compound; symmetry; system; functional; remark; result; experiment
Fe2VNbSb2; P-4m2; -; HSEsol+SOC; doubtful: it includes the strain energy of another functional's geometry; excess enthalpy over a mechanical mixture of F-43m NbFeSb and F-43m VFeSb 15.68 meV atom⁻¹; -
InScN2; C2/m; -; LDA; doubtful; hole conductivity effective mass (directional harmonic mean) 0.598 m_e; -
ScCsSe2; P-3m1; -; r²SCAN; -; hole conductivity effective mass (directional harmonic mean) 0.426 m_e; -
CuRb3I2; Immm; +1% (001) biaxial strain; GGA-PBEsol; -; "total energy per atom referenced to zero strain 0.441 meV atom⁻¹; ⟨σ∥⟩ (tension positive) 0.166 GPa"; -
MoN2; P-6m2; -1% biaxial strain in the (0001) plane; PET-MAD-S 1.6 (machine-learned potential); -; "total energy per atom referenced to zero strain 4.501 meV atom⁻¹; ⟨σ∥⟩ (tension positive) -8.095 GPa"; -
Ba4As2BrI; R-3m; -; AM05; doubtful; hole conductivity effective mass (directional harmonic mean) 1.308 m_e; -
CaScNi2As2; P-3m1; -; GGA-PBEsol; -; heat of formation -0.9 eV per atom; -
HfIrSn; F-43m; -; GGA-PBEsol; -; mean atomic volume 21 A^3/atom; -
LiZrCu4; F-43m; -; r²SCAN+rVV10; -; heat of formation -0.1 eV per atom; -
NiSiP; F-43m; -; MACE-MPA-0 (machine-learned potential); -; mean atomic volume 14 A^3/atom; -
GaMn2Ge; I4mm; -; PET-OMat-S (machine-learned potential); -; "C44 79.50 GPa; Poisson's ratio νH in the Hill approximation 0.231; longitudinal sound velocity vl (polycrystalline) 5.527 km/s; polycrystalline transverse sound velocity 3.268 km/s; ΘD (elastic) 450.8 K"; -
NbTa3As4Se4; Pm; -; r²SCAN; -; heat of formation -0.5 eV per atom; -
GaIrBe4; F-43m; -; AM05; -; mean atomic volume 9 A^3/atom; -
ZnPd2Ta; P4/mmm; -; HISS; without LO-TO splitting; ω_max(Γ) 206 cm^-1; -
NbCuNa2S4; I-42m; -; GGA-PBEsol; without LO-TO splitting; ω_max(Γ) 412 cm^-1; -
Au3In2As5; R3m; -; MACE-MPA-0 (machine-learned potential); -; "C44 8.11 GPa; Poisson's ratio νH in the Hill approximation 0.409; longitudinal sound velocity vl (polycrystalline) 3.072 km/s; polycrystalline transverse sound velocity 1.207 km/s; ΘD (elastic) 135.5 K"; -
H-phase AlTi2N; -; -; PBEsol+DMFT; -; "largest local d moment surviving at long times in the paramagnet 0.063 μB; instantaneous d-shell moment (maximum over sites) 1.553 μB; quasiparticle mass enhancement factor m*/mb 1.165"; -
Sc2S2Te; R3m; -; LDA; -; N(E) within ~0.2 eV of EF 0.261 states/eV per atom; -
MgBiSbF12; P1; -; r²SCAN+D3(BJ); -; maximum first-shell bond length around fluorine 2.070 Å; -
ZrHf2Se3Te3; P31m; -; r²SCAN+D3(BJ); -; "N(E) within ~0.4 eV of EF 0.167 states/eV per atom; maximum phonon frequency at Γ (simulation cell) 219.2 cm^-1; excess enthalpy over a mechanical mixture of P3m1 ZrSeTe and P3m1 HfSeTe -0.044 meV atom⁻¹"; -
H; I4/mmm; -; rVV10; without LO-TO splitting; ω_max(Γ) 4384 cm^-1; H2 (P63/mmc): highest zone-centre phonon 4150 cm⁻¹ (coherent Raman spectroscopy of the Q1(0) vibron)
Al2Ga2In3As7; I-4m2; -; GGA-PBEsol; -; frequency of the lowest Γ-point optical mode (negative values denote imaginary frequencies) 38.23 cm^-1; -
ZrHfCN; Pmm2; -; HSE06; -; heat of formation -1.3 eV per atom; -
VZn3; P63/mmc; -; PET-OMat-S (machine-learned potential); -; "Voigt–Reuss–Hill shear modulus 47.34 GPa; E_VRH 124.9 GPa; C11 192.1 GPa; C12 103.6 GPa; C13 58.57 GPa; C33 212.4 GPa"; -